formula; space group; case; theory; result; experiment
tetragonal CeNb4Ru5 intermetallic; P4/m; -; r2SCAN; formation energy -0.2 eV/atom; -
tetragonal lutetium magnesium hydride Lu3MgH4; P4/mmm; -; r2SCAN; volume 14 Å³/atom; -
InF3; Im-3; no spin; PBE; formation energy -2.5 eV/atom; InF3 (R-3c): formation enthalpy = -1189.9 kJ/mol (298 K)
rhombohedral sodium dysprosium sulfide NaDyS2; R-3m; -; r2SCAN; "density 4.61 g/cm³; energy above competing phases -161 meV/atom"; -
monoclinic calcium aluminum arsenide Ca3Al2As4; C2/c; -; r²SCAN+rVV10; "density 3.66 g/cm³; energy above competing phases 5 meV/atom; cohesive energy 4.08 eV/atom"; density = 3.71 g/cm³ (X-ray density, X-ray diffraction)
rhombohedral C2EuO6Rb; R-3; -; the Hubbard-I limit (on PBEsol, with multiplets scaled to measurement); "valence of the lanthanide in the Hubbard-I limit 3; charge-transfer energy from the filled bands to the 4f shell 2.58 eV"; -
cubic VMnRu2 intermetallic; Fm-3m; -; r2SCAN; volume 13 Å³/atom; -
monoclinic tantalum osmium iridium silicide TaOsIrSi; C2/m; -; r2SCAN; formation energy -0.6 eV/atom; -
orthorhombic Ag2GeK2S4; Fddd; -; PBE; volume 26 Å³/atom; Ag2GeK2S4 (C2/c): volume = 24.66 Å³/atom (diffraction)
antiperovskite Fe3NSn; -; -; PBE; "density 8.45 g/cm³; energy above competing phases 48 meV/atom; cohesive energy 4.64 eV/atom; states at Fermi level 1.02 per eV per atom"; -
cubic bismuth rhodium selenide BiRhSe; P213; -; r²SCAN+rVV10; formation energy -0.5 eV/atom; -
tetragonal Y2NiPd3In2 intermetallic; P-4m2; -; r2SCAN; bulk modulus 114 GPa; -
tetragonal barium iron tin oxide Ba2FeSnO6; P4mm; -; r2SCAN; "largest atomic moment 3.15 μB; magnetisation 0.35 T; size of the spin polarisation at Fermi level 100 %; lead of parallel spins over the best other order 9 meV per magnetic atom"; -
hexagonal ZrCoGa intermetallic; P-62m; -; r2SCAN; bulk modulus 144 GPa; -
tetragonal calcium rhodium arsenide CaRhAs; I41md; -; r2SCAN; computed band gap 0.0 eV; -
Fe2(AsO4)(PO4); P1; -; r²SCAN+U; volume 17 Å³/atom; -